formula, symmetry, case, functional, result, lab value
Ca2Mn2O9Y2, "P321, #150", -, HSE06, calculated minimum vertical gap between the valence and conduction bands 4.00 eV; mass density 4.78 g/cm3; energy relative to competing phases 67 meV per atom, -
hexagonal GaInO3, -, -, HSE06, volume per atom 11.5 Å³ per atom, volume 11.42 Å³/atom (diffraction)
Al2Nb3Ni6, "Im-3m, #229", "(211) surface, no spin", r²SCAN, surface energy 2.53 J m⁻², -
Ba3O12SrTi4, "I4mm, #107", -, G₀W₀@r²SCAN, calculated G₀W₀ gap 3.56 eV, -
Li2PdZn, F-43m, -, r²SCAN, bulk modulus 68 GPa, -
Os3PdPtRu5, "Pm, #6", -, HSE06+D3, mass density 17.17 g/cm3; energy relative to competing phases 24 meV per atom, -
HgZnBe2Te4, P2221, -, r²SCAN+rVV10, volume per atom 26.4 Å³ per atom, -
O40Sn4TcTi15, "P-1, #2", -, r²SCAN, volume per atom 10.8 Å³ per atom, -